Calculated properties

compound; space group; system; theory; theoretical band gap Eg [eV]; measured
BeAl2S4; Fd-3m; -; DD-RSH-CAM; 3.58; -
K3Hg11; Immm; -; r²SCAN; 0.00; -
monoclinic Li2 Mg1 Se4 Sn1; P2/m, no. 10; -; HSE; 0.74; Li2 Mg1 Se4 Sn1 (orthorhombic diamond-like, Pmn21): band gap 2.62 eV (powder, 300 K, UV-vis-NIR diffuse reflectance)
SrCaPd; Pnma; -; HSE; 0.00; -
orthorhombic Ag2 F7 Fe3 O2; Ima2, no. 46; -; r²SCAN+U; 2.26; -
trigonal Bi1 Mg3 Sb1; P3m1, no. 156; -; r²SCAN+rVV10; 0.43; -
tetragonal Ce1 Ge1 Ir1; I41md, no. 109; -; r²SCAN; 0.00; -
Li2MgSiO4; I-4; -; DD-r²SCANH; 9.19; -
NaVO3; P4mm; -; HSE; 1.16; NaVO3 (C2/c): band gap 3.1 eV (powder, 295 K, diffuse reflectance)
monoclinic Cu2 Si1 Te3; Cc, no. 9; -; HSE; 0.87; -
orthorhombic Ba3 In2 P4; Pnnm, no. 58; start: r²SCAN; GW (G0W0 from r²SCAN); 1.23; -
Tl3SbTe4; I-43m; -; HSE; 0.11; -
cubic Ir6 Ta1 Zn1; Fm-3m, no. 225; -; GGA-PBE; 0.00; -
trigonal H1 Mg1 Sb1 Sr1; P3m1, no. 156; -; HSE; 2.04; -
cubic Nb6 Rh1 Sn1; F4132, no. 210; -; GGA-PBE; 0.00; -
orthorhombic Ag1 Nb1 Rb2 Se4; Fddd, no. 70; -; HSE; 2.61; -
Li3TeS3Br; R3m; -; r²SCAN; 2.50; -
hexagonal Cd1 Zn1 Zr1; P63/mmc, no. 194; -; GGA-PBEsol; 0.00; -
rhombohedral Be3 Cu1 Ti2; R-3m, no. 166; -; LDA; 0.00; -
monoclinic O6 Sr2 Ta1 Tl1; P21/c, no. 14; -; HSE; 3.76; -
orthorhombic Mg1 Ni1 Pb1; Pnma, no. 62; no spin; r²SCAN; 0.00; -
K2AgSb; Cmcm; -; HSEsol; 1.62; -
scheelite-type barium tungstate; I41/a, no. 88; -; an optimally tuned hybrid with spin-orbit coupling; 7.36; -
orthorhombic B1 F2 O1 Tl1; Pnma, no. 62; -; GGA-PBE; 3.79; -
KMn2O4; C2/m; -; GGA-PBE; 0.00; -
orthorhombic Cl3 Hg2 K1 O3 S1; Cmc21, no. 36; -; r²SCAN+rVV10; 3.08; -
orthorhombic silver indium selenide; -; -; HSE; 1.04; AgInSe2 (chalcopyrite, I-42d): band gap 1.24 eV (direct)
orthorhombic potassium trifluorostannate(II); Pnma, no. 62; no spin; r²SCAN; 2.53; -
orthorhombic Cr1 Nb2 O6; Cmmm, no. 65; -; r²SCAN+U; 1.41; -
Cs2HgZnF6; P4/mmm; -; r²SCAN+rVV10; 1.98; -
trigonal Ge2 K2 O7 Pb2; P-3, no. 147; -; r²SCAN; 3.50; -
CdSO3; Pnma; -; HSE; 4.69; -